Computed values

According to HSE06 hybrid DFT, ordered Ga₀.₅Al₀.₅BAs₂ in P1, no. 1 has a calculated density of 4.798 g/cm³, a nearest-neighbor distance averaged over all atoms of 2.186 Å, a lattice parameter along the a axis of 7.401 Å, a b-axis lattice constant of 7.410 Å and a length of lattice vector c of 7.411 Å.
At the HSE06 hybrid DFT level, MgCd2Zn3Te6 in P3m1 shows a calculated band gap Eg of 1.82 eV.
According to HSE06 hybrid DFT, Mn₄C (manganese carbide) in Pm3̄m, no. 221 (remark: doubtful) has a bulk modulus of 78 GPa.
According to HSE06 hybrid DFT, AlTi4W5 in P4/mmm has an enthalpy of formation of 0.15 eV/atom.
According to r2SCAN+D3(BJ), C₁₆H₆S₆ in C2/c, no. 15 (at 1.5 GPa) has a hole effective mass mh* harmonically averaged over directions of 1.062 m_0.
According to rVV10, TiSHCl in R3m, no. 160 has an electron effective mass m* of 1.69 m_0.
At the r2SCAN0 level, Ag₂ZrSSe₂ in Cmc2₁, no. 36 shows a calculated Eg^dir of 2.500 eV.
According to DFT (PBEsol), InAl6P7 in R3m (-1% uniaxial strain along [11-20]) has a hole effective mass mh* harmonically averaged over directions of 0.391 m_0, a strain energy of 0.791 meV per atom and a σ (uniaxial, tension positive) of -1.186 GPa.
At the r2SCAN meta-GGA level, A7 phosphorus in R3̄m, no. 166 (-0.5% uniaxial strain along [1-100]) shows a N(E) within ~0.2 eV of EF of 0.143 states/eV per atom.
At the HSE06 hybrid DFT level, CoPt2Ni8 in C2/m shows a magnetic moment of 0.88 μ_B/atom.
At the DFT (PBEsol) level, θ-Ni2Si in P63/mmc shows an atomic volume of 10.6 Å³ per atom. Measurements on Ni2Si (P63/mmc) find a volume of 10.22 Å³/atom (diffraction).
At the r2SCAN meta-GGA level, Mg₂TaO₃ (magnesium tantalum oxide) in P3̄m1, no. 164 shows an atomic volume of 9.7 Å³ per atom.
At the vdW-DF3-opt2 level, SrTiH₄ (strontium titanium hydride) in R3̄m, no. 166 (at 8 GPa) shows an atomic volume of 9.6 Å³ per atom.
At the DFT (PBEsol) level, the Ta-Cr-Mn compound Ta₂CrMn₃ in R3̄m, no. 166 (spins parallel) shows an atomic volume of 12.9 Å³ per atom.
At the DFT (PBEsol) level, CdH₂F₄ in Fddd, no. 70 shows an enthalpy of formation of -1.90 eV/atom.
According to HSE06 hybrid DFT, alpha-NbPt₃ (+1% biaxial strain in the (100) plane) has a N(E) within ~0.2 eV of EF of 0.391 states/eV per atom.
At the PET-OMat-S (machine-learned potential) level, the Ir-Cu-Al compound IrCu₄Al₅ in P4/mmm, no. 123 (remark: doubtful: it relaxed to a cell whose proportions differ from the given one's by over 8%) shows a lowest optical phonon frequency at Γ (imaginary shown as negative) of 64.53 cm⁻¹.
At the DFT (PBEsol) level, Y₃Ni₄Ge₄ (yttrium nickel germanide) in Immm, no. 71 shows a Debye characteristic temperature from elastic data of 424.9 K.
According to r2SCAN meta-GGA, CoNi₃Si₈ (cobalt nickel silicide) in Cmmm, no. 65 (+2.25% biaxial strain in the (010) plane) has a N(E) within ~0.4 eV of EF of 0.176 states/eV per atom and an average of the two in-plane principal stresses (tension taken as positive) of 4.420 GPa.
At the DFT (PBEsol) level, ordered CsRbCuP₀.₅As₀.₅ in Pm, no. 6 shows an enthalpy of formation of -0.30 eV/atom.
According to WC, CdSc2SnO6 in R3 (+1% uniaxial strain along [0001]) has a calculated band gap Eg of 2.61 eV.
At the r2SCAN meta-GGA level, NaMg₃CdP₃ (sodium magnesium cadmium phosphide) in Pmm2, no. 25 shows an electron effective mass m* of 0.41 m_0.
At the PBEsol+SOC level, MgSn₂P₂ (magnesium tin phosphide) in R3̄m, no. 166 (remark: doubtful: it includes the strain energy of another functional's geometry) shows an enthalpy of formation of -0.25 eV/atom.
At the PET-OMAD-S (machine-learned potential) level, L12 Pt₃Sn (-1% uniaxial strain along [111]) shows an atomic volume of 16.0 Å³ per atom. Measurements on unstrained Pt3Sn (Pm-3m) find a volume of 16.00 Å³/atom (diffraction).
According to MACE-MPA-0 (machine-learned potential), the Mg-Pd-Co compound Mg₅Pd₄Co in P4/mmm, no. 123 has a single-crystal elastic constant C44 of 58.32 GPa, a Poisson's ratio (Voigt–Reuss–Hill average) of 0.317, a polycrystalline longitudinal sound velocity of 4.601 km/s, an aggregate shear-wave velocity VS of 2.384 km/s and a Debye characteristic temperature from elastic data of 317.4 K.
At the MACE-MPA-0 (machine-learned potential) level, the V-Mn-Ni compound VMnNi₂ in I4/mmm, no. 139 shows an atomic volume of 11.4 Å³ per atom.
According to MACE-MPA-0 (machine-learned potential), the Nb-Sn compound Nb₁₅Sn in Pm3̄m, no. 221 has an atomic volume of 18.4 Å³ per atom.
According to RPA@r2SCAN, the Mn-Rh compound Mn₅Rh in Amm2, no. 38 has an enthalpy of formation of -0.03 eV/atom.
At the HSE06 hybrid DFT level, Mn₃P (manganese phosphide) in P6₃22, no. 182 (remark: not the ground state) shows a magnetic moment of 2.33 μ_B/atom.
According to HSE06 hybrid DFT, chromium monosulfide (CrS) in P6₃/mmc, no. 194 (remark: not the ground state) has a magnetic moment of 1.66 μ_B/atom.
At the HSE06 hybrid DFT level, Sr₂NbN₃ (strontium niobium nitride) in C2/c, no. 15 (-1% biaxial strain in the (001) plane) shows a lattice parameter along the a axis of 5.953 Å, a b-axis lattice constant of 11.12 Å, a length of lattice vector c of 12.64 Å, a calculated density of 4.931 g/cm³, a nearest-neighbor distance averaged over all atoms of 2.132 Å and a minimum first-shell distance around Sr of 2.578 Å. When Sr2NbN3 (C2/c) is measured, a = 5.986, b = 11.227, c = 12.546 Å (cell quoted from ICSD 51028, on the paper's own axes).
At the DFT (PBEsol) level, Sc₃CuO (scandium copper oxide) in Cmcm, no. 63 (at 1.5 GPa) shows a N(E) within ~0.2 eV of EF of 0.858 states/eV per atom.